First-principles data

With r²SCAN, we obtain for Ta2ZnO5 in Cmcm a net magnetic moment μ of 0.00 μB per atom.
Calculations on TiO2(111) surface in C2/c with r²SCAN yield a surface energy γ of 0.96 J/m2. In experiments on TiO2 (rutile, P42/mnm), the mean surface energy is 2.2 J/m² (calorimetry).
Calculations on RbF in Cmcm with r²SCAN yield a ΔE_f of -2.81 eV per atom. In the lab, RbF (Fm-3m) shows a formation enthalpy of -133.2 kcal/mol (from solid metal and gaseous halogen).
With PET-OMat, harmonic, on a structure that the potential relaxed and DFT didn't, we obtain for Sr2LaCoO5 in C2 a MLIP-predicted lowest ω_opt(Γ) (< 0 if imaginary) of 61 cm-1, a maximum phonon frequency at Γ from a machine-learned interatomic potential (no NAC) of 579 cm-1, a lowest phonon frequency at cell-doubling wavevectors from a machine-learning potential (negative if imaginary) of -41 cm-1, a largest imaginary phonon frequency from a machine-learning potential (given as negative, 0 if none) of -41 cm-1 and a maximum phonon frequency (machine-learning potential) of 580 cm-1.
With r²SCAN+rVV10, we obtain for MnY2Te4 in Fd-3m a calculated density of 5.19 g/cc and an atomisation energy per atom of 4.50 eV per atom.
Calculations on Mn6CdLi7S7Br7 in P3 with r²SCANh yield a computed band gap E_g of 3.79 eV.
With r²SCAN, we obtain for In2Zr in I41/amd a ΔE_f of -0.40 eV per atom. Experimentally, In2Zr (I41/amd) has a formation enthalpy of -114.6 kJ/mol (298 K, drop solution calorimetry in liquid aluminium).
Calculations on Al3GaO6 in R-3 with r²SCAN yield a calculated density of 4.66 g/cc, a signed distance to the hull of all other phases (positive above) of 11 meV/atom and an atomisation energy per atom of 6.06 eV per atom.
Calculations on AlPO4 in Cmmm with r²SCAN yield a cell volume per atom of 8.0 A^3/atom. Experimentally, AlPO4 (P3121) has a volume of 12.89 Å³/atom (diffraction).
Calculations on Ni5Zn in P-62m with r²SCAN yield a net magnetic moment μ of 0.44 μB per atom.
With r²SCAN, we obtain for In3Rh2Co6Ti4Ge in R-3m a ΔE_f of -0.32 eV per atom.
Calculations on InPt3As5 in Iba2 with r²SCAN+rVV10 yield a computed band gap E_g of 0.00 eV.